Computed values

optB86b-vdW gives MgSbAs (I212121) a hole mass (harmonic mean over directions) of 0.279 m_e and an energy of mixing from MgAs2 and MgSb2 in the I4122 structure of -5.328 meV/atom. PBEsol gives Cu2In3 (P-3m1) (on the lattice of Ni2In3) (remark: without LO-TO splitting) a highest zone-center phonon of 213 cm⁻¹. PET-OMat-S (machine-learned potential) gives SrAu2GeSn (Imm2) a volume of 24.0 Å³ per atom. MACE-MPA-0 (machine-learned potential) gives CuMo3Ti4 (Pmmm) a lowest optical phonon at the zone centre (negative if imaginary) of 83.07 cm⁻¹. PBEsol predicts that BiMg2N (R-3m) has a volume of 17.5 Å³ per atom. r²SCAN predicts that Al4In3P7 (R3m) (under uniaxial strain of +3.6% in the [1-100] direction, other dimensions fixed) has a lowest optical phonon at the zone centre (negative if imaginary) of 39.42 cm⁻¹. WC gives AlZrC (P4/nmm) a density of states within about 0.2 eV of the Fermi level of 0.324 states/eV per atom. HSE06 gives ZnYCa (I4mm) a density of states within about 0.2 eV of the Fermi level of 0.741 states/eV per atom, a mean Fermi velocity of 3.601 10⁵ m/s, a shear modulus (Hill average) of 26.82 GPa, a Young's modulus (Hill average) of 64.49 GPa, an elastic constant C11 of 70.84 GPa and an elastic constant C12 of 16.70 GPa. WC predicts that NbNiB4 (Cmmm) (remark: doubtful: it includes the strain energy of another functional's geometry) has a formation energy of -0.35 eV per atom. r²SCAN predicts that MgCd3Se4 (Pmm2) (remark: without LO-TO splitting) has a highest zone-center phonon of 282 cm⁻¹. PBEsol gives LiNa7S4 (Pm) a mean electronic relative permittivity of 4.006 and a long-wavelength refractive index (mean over directions) of 2.001. vdW-DF3-opt1 predicts that Nb5Ni (Cmmm) (at 15 GPa) has a volume of 15.3 Å³ per atom. Experimentally, Nb5Ni (Fd-3m) at ambient pressure has a volume of 16.44 Å³/atom (diffraction).